At the DFT (PBEsol) level, ZrPdPtSiGe (C222) (1 + 1 superlattice) shows a volume of 16.3 Å^3/atom.
In experiments on GaAs (F-43m), the volume is 22.59 Å³/atom (diffraction). According to r2SCAN meta-GGA, wurtzite GaAs has a volume of 22.7 Å^3/atom.